According to DFT (LDA), Ge5C (I-4m2) has an electronic DOS in a window of about ±0.2 eV centered on the Fermi energy of 0.105 states/eV per atom.
At the hybrid DFT (HSE06) level, In3PAs2 (Pmm2) (-2% biaxial strain in the (001) plane) shows a calculated band gap of 0.69 eV. Measurements on unstrained In3PAs2 (alloy, F-43m) find a band gap of 0.7 eV (0 K, transmission edge and photoluminescence).
According to PET-OMat-S (machine-learned potential), ordered In0.8Al0.2As0.6Sb0.4 (Cm) has a volume per atom of 30.8 A^3/atom.
According to WC, RuCo (R-3m) (+5.4% shear strain between [11-20] and [1-100]) (remark: not the ground state) has a magnetization M of 0.41 μB per atom.
At the DFT (PBEsol) level, Au3In3N2Bi2 (P4mm) shows an electronic DOS in a window of about ±0.2 eV centered on the Fermi energy of 0.437 states/eV per atom.
According to DFT (PBE), Mn5Si3-type Zr5Si3 (P6_3/mcm) has an electronic DOS in a window of about ±0.4 eV centered on the Fermi energy of 0.538 states/eV per atom.
According to HSE06@PBE, ordered Ge0.25Si0.75O2 (C2) (under biaxial strain of +2% in the (001) plane) has a calculated direct band gap of 6.765 eV.
According to SevenNet-l3i5 (machine-learned potential), Al3Ni2 (R-3m) (biaxially strained by +3% in the (11-20) plane, cell otherwise fixed) has an energy difference ΔE with respect to the unstrained lattice of 19.84 meV atom⁻¹ and a mean in-plane normal stress in the tension-positive convention of 6.870 GPa.
According to DFT (LDA), rock-salt BaO (Fm-3m) (remark: without LO-TO splitting) has a highest phonon wavenumber at q = 0 (without LO–TO splitting) of 125 cm-1. Experiment gives BaO (Fm-3m) a highest zone-centre phonon of 146 cm⁻¹ (infrared TO mode).
At the DFT (LDA) level, AgCuAl2 (P3m1) shows an electronic DOS in a window of about ±0.2 eV centered on the Fermi energy of 0.274 states/eV per atom and an average electron speed at the Fermi level of 8.716 10⁵ m/s.
According to RPBE, HfO2 (P42/nmc) (remark: doubtful: it includes the strain energy of another functional's geometry) has an energy relative to the fluorite phase of -38.66 meV atom⁻¹.
According to DFT (PBEsol), Ge4InBi3Te10 (Pm) has a volume per atom of 31.0 A^3/atom.
According to DFT (PBE), ZrAgZnC2 (I-4m2) (under biaxial strain of -0.8% in the (001) plane) has a volume per atom of 19.0 A^3/atom.
At the DFT (r2SCAN) level, Y2GeSiO7 (Cm) shows an E_form of -3.17 eV atom⁻¹.
At the DFT (PBEsol) level, ordered Al0.5In0.5N (Cm) (under biaxial strain of +1.5% in the (001) plane) (remark: doubtful) shows a direction-averaged optical dielectric constant of 6.271 and an isotropically averaged refractive index n(λ → ∞) of 2.504.
According to PET-MAD-S 1.6 (machine-learned potential), alpha-GeTe (R3m) (uniaxial [0001] strain of +1.2%) has a volume per atom of 28.1 A^3/atom. Measurements on unstrained GeTe (Fm-3m) find a volume of 26.81 Å³/atom (diffraction).
According to DFT (r2SCAN), ordered Cr2S1.5Se1.5 (R3) (uniaxial [0001] strain of +1.6%) has a ⟨ε_⊥⟩ of -0.363 %.
At the PET-OMat-S (machine-learned potential) level, La3Ti2RuO9 (P4/mmm) (pressure: 16 GPa) shows a volume per atom of 11.6 A^3/atom.
At the MACE-MPA-0 (machine-learned potential) level, Pb3SnNb2O9 (P4/mmm) (remark: without LO-TO splitting) shows a highest phonon wavenumber at q = 0 (without LO–TO splitting) of 601 cm-1.
According to DFT (LDA), CuAu-ordered AlGaN2 (P-4m2) has a m_h* (harmonic average over directions) of 0.528 m_0.
At the PET-OMat-S (machine-learned potential) level, TiTaAlC (P-3m1) shows a volume per atom of 14.3 A^3/atom.
According to r²SCAN+rVV10, CuSn2ZnO4 (P4mm) has a volume per atom of 14.1 A^3/atom.
According to DFT (PBEsol), ordered Ta1.5Nb0.5S5 (Cm) has an average S-site bond length (first coordination sphere) of 2.403 Å.
According to DFT (PBE), ScAlO3 (R3c) (uniaxial [11-20] strain of +3.6%) has a unit-cell parameter a of 5.108 Å, a lattice constant c of 13.23 Å, a crystallographic density D_x of 3.905 g/cm^3, a mean nearest-neighbour (NN) spacing of 1.934 Å, a min. Al–1NN distance of 1.884 Å and a longest Al–neighbour distance in the first coordination sphere of 2.036 Å. In the lab, unstrained ScAlO3 (perovskite, Pnma) shows a density of 4.28 g/cm³.